Simulation summary

[GGA-PBEsol] hexagonal Ga2S3, +2% biaxial strain parallel to (0001) (remark: without LO-TO splitting): highest phonon wavenumber at q = 0 (without LO–TO splitting) = 391 1/cm [measured: unstrained Ga2S3 (Cc): highest zone-centre phonon 411 cm⁻¹ (powder, infrared spectroscopy)]
[PET-MAD-S 1.6 (machine-learned potential)] B20 NiSi (P2_13, #198) (remark: without LO-TO splitting): highest phonon wavenumber at q = 0 (without LO–TO splitting) = 384 1/cm [measured: NiSi (Pnma): highest zone-centre phonon 398 cm⁻¹ (film, Raman scattering at room temperature)]
[vdW-DF2] TlMgGaCl6 (P312) (remark: without LO-TO splitting): highest phonon wavenumber at q = 0 (without LO–TO splitting) = 280 1/cm
[rVV10] MoVTe4 (P-6m2), -1.5% uniaxial strain along [1-100] (remark: without LO-TO splitting): highest phonon wavenumber at q = 0 (without LO–TO splitting) = 281 1/cm
[r²SCAN] monoclinic iridium tin telluride IrSnTe (P2_1/c, #14) (remark: without LO-TO splitting): highest phonon wavenumber at q = 0 (without LO–TO splitting) = 222 1/cm
[GGA-PBEsol] orthorhombic Ta3WCo2 intermetallic (Fmm2, #42), +0.75% biaxial strain parallel to (001) (remark: without LO-TO splitting): highest phonon wavenumber at q = 0 (without LO–TO splitting) = 346 1/cm
[GGA-PBEsol] BaCuGe3 (I4mm) (remark: without LO-TO splitting): highest phonon wavenumber at q = 0 (without LO–TO splitting) = 206 1/cm
[GGA-PBEsol] tetragonal AuAg2In intermetallic (P4/mmm, #123) (remark: without LO-TO splitting): highest phonon wavenumber at q = 0 (without LO–TO splitting) = 154 1/cm
[GGA-PBEsol] trigonal In2PSb (P3m1, #156) (remark: without LO-TO splitting): highest phonon wavenumber at q = 0 (without LO–TO splitting) = 313 1/cm
[PET-OMat-S (machine-learned potential)] tetragonal lithium iron iodide LiFeI4 (I-4, #82) (remark: not the ground state; without LO-TO splitting): highest phonon wavenumber at q = 0 (without LO–TO splitting) = 253 1/cm
[r²SCAN] MgHg2ZnTe4 (P3m1), +2.25% shear strain between [11-20] and [0001] (remark: without LO-TO splitting): highest phonon wavenumber at q = 0 (without LO–TO splitting) = 262 1/cm
[PET-OMat-S+D3(BJ) (machine-learned potential)] monoclinic PbCdBr2I2 (C2/m, #12), +2.25% shear deformation between [010] and [001] (remark: without LO-TO splitting): highest phonon wavenumber at q = 0 (without LO–TO splitting) = 134 1/cm
[PET-OMat-S (machine-learned potential)] orthorhombic scandium selenide Sc2Se3 (Immm, #71) (remark: without LO-TO splitting): highest phonon wavenumber at q = 0 (without LO–TO splitting) = 267 1/cm
[r²SCAN] monoclinic strontium lead tin telluride SrPb2SnTe4 (P2/m, #10), same cell size and shape as CaPb2SnTe4 (remark: without LO-TO splitting): highest phonon wavenumber at q = 0 (without LO–TO splitting) = 138 1/cm
[GGA-PBEsol] tetragonal potassium silver oxide KAgO (P4/nmm, #129) (remark: without LO-TO splitting): highest phonon wavenumber at q = 0 (without LO–TO splitting) = 322 1/cm
[GGA-PBEsol] monoclinic CoNi3Al2 intermetallic (P2/m, #10) (remark: without LO-TO splitting): highest phonon wavenumber at q = 0 (without LO–TO splitting) = 356 1/cm
[HSE06] tetragonal NbZrGe2As2 (P4mm, #99), same cell size and shape as HfZrGe2As2 (remark: without LO-TO splitting): highest phonon wavenumber at q = 0 (without LO–TO splitting) = 246 1/cm
[GGA-PBEsol] monoclinic Mg4Pt3AuGa2 intermetallic (C2, #5), +2% biaxial strain parallel to (001) (remark: without LO-TO splitting): highest phonon wavenumber at q = 0 (without LO–TO splitting) = 281 1/cm
[r²SCAN] SrCu2O2 (I41/amd), -1.6% uniaxial strain along [110] (remark: without LO-TO splitting): highest phonon wavenumber at q = 0 (without LO–TO splitting) = 609 1/cm
[GGA-PBEsol] trigonal Pd2AuSn2 intermetallic (P-3m1, #164) (remark: without LO-TO splitting): highest phonon wavenumber at q = 0 (without LO–TO splitting) = 177 1/cm
[BLYP] BaMgCd (P-6m2) (remark: doubtful: it relaxed to a cell whose proportions differ from the given one's by over 8%; without LO-TO splitting): highest phonon wavenumber at q = 0 (without LO–TO splitting) = 166 1/cm
[rVV10] monoclinic titanium tin selenide TiSn2Se6 (C2/m, #12) (remark: without LO-TO splitting): highest phonon wavenumber at q = 0 (without LO–TO splitting) = 243 1/cm
[PET-OMat-S+D3(BJ) (machine-learned potential)] orthorhombic CBrN (Pmmn, #59), P = 4 GPa (remark: without LO-TO splitting): highest phonon wavenumber at q = 0 (without LO–TO splitting) = 2235 1/cm [measured: CBrN (Pmmn) at ambient pressure: highest zone-centre phonon 2190 cm⁻¹ (polycrystal, 78 K, Raman)]
[r²SCAN] tetragonal BaMgAl3 intermetallic (I-4m2, #119), +2% uniaxial deformation along [100] (remark: without LO-TO splitting): highest phonon wavenumber at q = 0 (without LO–TO splitting) = 309 1/cm